Simulation summary

Experimentally, Al2CaSi2 (P-3m1) has a volume of 21.11 Å³/atom (diffraction). Calculations on Al₂CaSi₂ (space group P-3m1, trigonal) with r²SCAN+rVV10 yield an atomic volume of 21 Å³/atom.